When cubic Co₅O₈ in F4̄3m, No. 216 is calculated with DFT-r2SCAN (remark: doubtful), the density of states within about 0.4 eV of the Fermi level is 0.665 states/eV per atom and the spin polarisation near the Fermi level is 32.28 %.
We ran BLYP on hexagonal ZrRu₆Si₆ in P6/mmm, No. 191 (on the lattice of ZrCo6Si6) and found that its density of states within about 0.4 eV of the Fermi level is 0.764 states/eV per atom.
We ran DFT-r2SCAN on Ti2TaNbSe8 in C2/m (remark: doubtful) and found that its density of states within about 0.4 eV of the Fermi level is 0.500 states/eV per atom.
When L12 MnPt3 in Pm-3m (spins ferromagnetic) is calculated with optB88-vdW, the density of states within about 0.4 eV of the Fermi level is 0.822 states/eV per atom, the spin polarisation near the Fermi level is 27.94 % and the largest spin moment on one atom is 3.744 μB. Experiment gives MnPt3 (Cu3Au type, Pm-3m) an ordered moment of 3.64 μB (for Mn).
We ran AM05 on CuAl2-type CrSb₂ in I4/mcm, No. 140 (spins ferromagnetic) and found that its density of states within about 0.4 eV of the Fermi level is 0.693 states/eV per atom, its spin polarisation near the Fermi level is 19.82 % and its largest spin moment on one atom is 1.971 μB. In the lab, CrSb2 (marcasite, Pnnm) shows an ordered moment of 1.94 μB (for Cr, neutron diffraction).
We ran DFT-PBEsol on monoclinic ordered Sn₀.₅Ge₃.₅Hf₃ in C2/m, No. 12 and found that its density of states within about 0.4 eV of the Fermi level is 0.568 states/eV per atom.
When WFe2 in P63/mmc (on the lattice of TiFe2) is calculated with DFT-PBEsol (remark: doubtful), the density of states within about 0.4 eV of the Fermi level is 1.192 states/eV per atom, the spin polarisation near the Fermi level is 5.36 % and the largest spin moment on one atom is 0.989 μB.
When monoclinic Co₃Ni₃Sn₄TeS₃ in Cm, No. 8 (-2.4% uniaxial strain along [010], other dimensions held) is calculated with DFT-r2SCAN, the density of states within about 0.4 eV of the Fermi level is 0.579 states/eV per atom.
When NbTi5O12 in C2/m (-2.4% biaxial strain in the (001) plane, other dimensions held) is calculated with DFT-PBEsol (remark: doubtful: the average over energy may be far from the value at the Fermi level itself, and can even change the other way), the density of states within about 0.4 eV of the Fermi level is 0.267 states/eV per atom.
When Ti4V3MoN4 in Pmm2 (+3% biaxial strain in the (010) plane) is calculated with DFT-PBEsol, the density of states within about 0.4 eV of the Fermi level is 0.765 states/eV per atom, the energy relative to the unstrained cell is 29.11 meV/atom and the mean in-plane stress, positive in tension is 12.46 GPa.
When NbW3S8 in P-6m2 is calculated with DFT-PBEsol, the density of states within about 0.4 eV of the Fermi level is 0.189 states/eV per atom.
When cubic NbCo in Pm3̄m, No. 221 (-0.5% uniaxial strain along [111]) is calculated with AM05, the density of states within about 0.4 eV of the Fermi level is 1.274 states/eV per atom and the largest spin moment on one atom is 1.012 μB.
We ran WC on monoclinic HfMo₂SnS₈ in C2/m, No. 12 and found that its density of states within about 0.4 eV of the Fermi level is 0.512 states/eV per atom.
When monoclinic ZrWSn₂Se₄S₄ in C2/m, No. 12 (+1.5% biaxial strain in the (100) plane, other dimensions held) is calculated with revPBE (remark: doubtful: the average over energy may be far from the value at the Fermi level itself, and can even change the other way), the density of states within about 0.4 eV of the Fermi level is 0.472 states/eV per atom.
We ran DFT-PBE on TiRuO4 in P-421m (+0.5% uniaxial strain along [001]) and found that its density of states within about 0.4 eV of the Fermi level is 0.528 states/eV per atom, its energy relative to the unstrained cell is 0.137 meV/atom and its uniaxial stress, positive in tension is 0.850 GPa.
When monoclinic ordered Mg₀.₅Hg₀.₅Te₅ in C2/m, No. 12 is calculated with PBE+D3, the density of states within about 0.4 eV of the Fermi level is 0.332 states/eV per atom.